crystal	symmetry	case	theory	remark	result	lab value
platinum ditelluride	P6₃mc	-	r²SCAN+D3(BJ)	-	lattice constant a 3.996 Å; lattice constant c 11.37 Å; density 9.507 g/cm³; mean distance to the nearest neighbour 2.690 Å; mean spacing of the layers 5.686 Å	PtTe2 (moncheite, P-3m1): density 10.16 g/cm³
NbRh₂Cu	P4/mmm	Cu-site Pd (Pd_{Cu}), 1/8 substitution	DFT-r2SCAN	-	lattice constant a 3.970 Å; lattice constant c 3.585 Å; mean distance from the doped site to its 12 nearest neighbours 2.742 Å; change in volume per atom 0.639 %	-
tantalum(IV) sulfide	R-3m	Ta-site Zn (Zn_{Ta}), 1/8 substitution	rVV10	-	lattice constant a 3.451 Å; lattice constant c 35.62 Å; mean distance from the doped site to its 6 nearest neighbours 2.510 Å; change in volume per atom 1.119 %	-
H₂CuSe₂O₆	P2₁/c	Cu-site Al (Al_{Cu}), 1/4 substitution	DFT-r2SCAN	not the ground state	lattice constant a 5.681 Å; lattice constant b 7.416 Å; lattice constant c 8.148 Å; mean distance from the doped site to its 4 nearest neighbours 1.874 Å; change in volume per atom -2.893 %	-
Hf₂Zr₂Al₃	P6/mmm	-	DFT-r2SCAN	-	lattice constant a 5.377 Å; lattice constant c 5.423 Å	-
Ca₄Pt₃Ag	R-3m	-	DFT-r2SCAN	-	lattice constant a 4.966 Å; lattice constant c 24.35 Å; density 8.175 g/cm³; mean distance to the nearest neighbour 2.989 Å; shortest distance between two atoms 2.948 Å	-
Ba3Sr3As4P2	P-62m	La substituting for Ba, 1 in 9	DFT-r2SCAN	-	lattice constant a 8.346 Å; lattice constant c 6.420 Å; mean distance from the doped site to its 6 nearest neighbours 3.110 Å; change in volume per atom -1.458 %	-
Pb₇S₅Se₂	C2/m	Pb-site Au (Au_{Pb}) (site 4 of 4), 1/21 substitution	DFT-r2SCAN	-	lattice constant a 7.403 Å; lattice constant b 4.257 Å; lattice constant c 24.33 Å; mean distance from the doped site to its 6 nearest neighbours 2.957 Å; change in volume per atom -0.626 %	-
Fe6SnSi	P4/mmm	Sb substituting for Sn, 1 in 4	DFT-PBEsol	-	lattice constant a 3.962 Å; lattice constant c 5.972 Å; mean distance from the doped site to its 14 nearest neighbours 2.688 Å; change in volume per atom -0.234 %	-
Hf₄ZrRh	P4/mmm	Hf-site Y (Y_{Hf}) (12-fold site), dopant: Y, 12.5%	DFT-r2SCAN	-	lattice constant a 3.251 Å; lattice constant c 12.04 Å; mean distance from the doped site to its 12 nearest neighbours 3.245 Å; change in volume per atom 2.928 %	-
spinel cadmium chromium sulfide	Fd-3m	S-site P (P_{S}), dopant: P, 6.25%	DFT-r2SCAN	-	lattice constant a 10.28 Å; mean distance from the doped site to its 4 nearest neighbours 2.421 Å; change in volume per atom -0.024 %	-
LiYBr₄	P2/m	-	HSE06+D3	-	lattice constant a 6.822 Å; lattice constant b 4.074 Å; lattice constant c 6.920 Å; density 3.780 g/cm³; mean distance to the nearest neighbour 2.768 Å; mean distance from Br to its 3 nearest neighbours 2.787 Å	-
AuCu₅Ga₂	I4/mmm	-	DFT-r2SCAN	-	lattice constant a 5.360 Å; lattice constant c 7.277 Å	-
plutonium trichloride	P6₃/m	-	DFT-PBEsol	-	lattice constant a 7.288 Å; lattice constant c 4.155 Å	a = 7.395, c = 4.246 Å (Y(OH)3 type)
MgPbSnS3	P3m1	-	DFT-HSE06	-	lattice constant a 3.995 Å; lattice constant c 9.959 Å	-
Gd₆FeBi₂	P-62m	-	DFT-PBEsol	doubtful	lattice constant a 8.314 Å; lattice constant c 4.115 Å	a = 8.334, c = 4.228 Å (135 K, diffraction)
β-ytterbium borate	-	-	DFT-r2SCAN	-	lattice constant a 4.903 Å; lattice constant c 16.10 Å	-
Mg₃Cd₃Zn₂O₈	Amm2	-	DFT-r2SCAN	-	lattice constant a 3.144 Å; lattice constant b 6.325 Å; lattice constant c 17.70 Å	-
Sr₂MgZnBi₄	C2	-	DFT-r2SCAN	-	lattice constant a 6.466 Å; lattice constant b 6.466 Å; lattice constant c 12.30 Å	-
1T-niobium disulphide	P-3m1	S-site Se (Se_{S}), 1/18 substitution	r²SCAN+D3(BJ)	-	lattice constant a 3.377 Å; lattice constant c 5.905 Å; mean distance from the doped site to its 3 nearest neighbours 2.598 Å; change in volume per atom 0.891 %	-
Mg3N2	Ia-3	-	DFT-HSE06	-	lattice constant a 9.919 Å	a = 9.96 Å (D5_3 (bixbyite type), diffraction)
Ti8Al2C3N3	P-3m1	Ga substituting for Al, 12.5% Ga	DFT-r2SCAN	-	lattice constant a 3.033 Å; lattice constant c 23.38 Å; mean distance from the doped site to its 12 nearest neighbours 2.938 Å; change in volume per atom -0.112 %	-
Ca₆As₃O₂	Fmmm	As-site Sb (Sb_{As}) (8-fold site), 1/9 substitution	DFT-r2SCAN	-	lattice constant a 6.497 Å; lattice constant b 6.498 Å; lattice constant c 23.73 Å; mean distance from the doped site to its 8 nearest neighbours 3.122 Å; change in volume per atom 1.686 %	-
Tl3TiOF5	P1	-	DFT-HSE06	-	lattice constant a 6.089 Å; lattice constant b 6.300 Å; lattice constant c 6.662 Å	-
InSnBi	-	(100)-oriented slab, approximately 9 Å thick	DFT-PBEsol	-	lattice constant a 3.581 Å; lattice constant b 12.90 Å; mean distance to the nearest neighbour 3.209 Å; height between the outermost atoms 7.282 Å	-
La2NiSn4	Amm2	-	DFT-PBEsol	-	lattice constant a 4.498 Å; lattice constant b 4.517 Å; lattice constant c 17.41 Å; density 7.616 g/cm³; mean distance to the nearest neighbour 2.799 Å; shortest distance between two atoms 2.486 Å	-
strontium lutetium oxide	I4₁/amd	O-site N (N_{O}), 1/16 substitution	DFT-r2SCAN	-	lattice constant a 6.825 Å; lattice constant c 9.653 Å; mean distance from the doped site to its 4 nearest neighbours 2.324 Å; change in volume per atom 0.559 %	-
2H-tantalum diselenide	P6₃/mmc	Ta-site Te (Te_{Ta}), 1/8 substitution	r²SCAN+D3(BJ)	-	lattice constant a 3.506 Å; lattice constant c 12.94 Å; mean distance from the doped site to its 6 nearest neighbours 2.765 Å; change in volume per atom 3.325 %	-
Mg₆Bi₂N	Fm-3m	-	DFT-r2SCAN	-	lattice constant a 9.012 Å	-
Zn₃In	-	(001)-oriented slab, approximately 8 Å thick	DFT-PBEsol	-	lattice constant a 5.264 Å; lattice constant b 12.55 Å; mean distance to the nearest neighbour 2.625 Å; height between the outermost atoms 6.554 Å	-
TiMo₂TaS₈	P-6m2	S-site Se (Se_{S}) (site 1 of 4), dopant: Se, 12.5%	r²SCAN+rVV10	-	lattice constant a 3.267 Å; lattice constant c 24.72 Å; mean distance from the doped site to its 3 nearest neighbours 2.529 Å; change in volume per atom 1.517 %	-
Mn5Si3-type Y₅Si₃	-	-	DFT-r2SCAN	-	lattice constant a 8.456 Å; lattice constant c 6.399 Å	a = 8.4, c = 6.3 Å (D8_8)